First-principles data

We ran OFR2 on BeZn3SeS3 [R3m] and found that its mean electron mass is 0.24 electron masses.

We ran r2SCAN on Pd-site Ag (12-fold site) in Pd2Ni [C2/m] (1 in every 24 substituted) and found that its density of states within about 0.4 eV of the Fermi level is 0.823 states/eV per atom, its spin polarisation near the Fermi level is -57.01 %, its net spin moment of the cell is 18.71 μB and its largest spin moment on one atom is 1.153 μB.

We ran vdW-DF on a free-standing 2D crystal of BiSbSeTe2 [Cm] (1L nanosheet) and found that its mean electron mass is 0.11 electron masses.

We ran r2SCAN on Ti2Nb2CN3 [P4mm] and found that its lattice constant a is 3.085 Å, its lattice constant c is 8.661 Å, its density is 6.763 g/cm³, its mean distance to the nearest neighbour is 2.121 Å and its shortest distance between two atoms is 2.061 Å.

When P substituting for Se (site 1 of 8) in a sheet of HfTa2TiSe8 (1 in 32) is calculated with r2SCAN, the lattice constant a is 3.596 Å, the lattice constant b is 12.47 Å, the height between the outermost atoms is 3.567 Å, the mean distance from the doped site to its 3 nearest neighbours is 2.439 Å and the change in area per atom is 0.494 %.

We ran HSE06 on the (010) surface of Ca2Zn3Al [Cm] (4.5 Å film) and found that its calculated band gap is 0.00 eV.

When a neutral Au vacancy (next to 2 Ag, 3 Au and 7 Zn) in Au5Ag2Zn5 [C2/m] (36-atom cell, from the pure elements) is calculated with HSE06 (remark: doubtful: it includes the strain energy of another functional's geometry), the defect formation energy is 0.93 eV.

We ran HSE06 on the (100) surface of LaPd2SbP [P4/nmm] (8.9 Å film) and found that its density of states within about 0.2 eV of the Fermi level is 0.368 states/eV per atom.

When a (100) slab of CaPdMnGe2 [I-4m2] (4.1 Å slab) is calculated with r2SCAN, the mean distance to the nearest neighbour is 2.589 Å, the distance between the film's outermost nuclei is 3.518 Å and the shortest distance between two atoms is 2.446 Å.

We ran r2SCAN on a (001) slab of FePt2 [I4_1/amd] (17.2 Å slab) and found that its surface energy is 2.36 J/m².

Measurements on undoped YTaO4 (C2/c) find an optical gap of 5.0 eV (single crystal, absorption edge from Tauc plots of polarized transmittance). When Y-site Na in M-yttrium orthotantalate (1 in every 4 substituted) is calculated with rMGGAC, the calculated widest gap near the Fermi level is 3.596 eV and the calculated gap between filled and empty levels is 0.000 eV.

We ran r2SCAN on a (11-20) slab of SrNiCu2 [R3m] (4.1 Å slab) and found that its density of states within about 0.2 eV of the Fermi level is 0.540 states/eV per atom.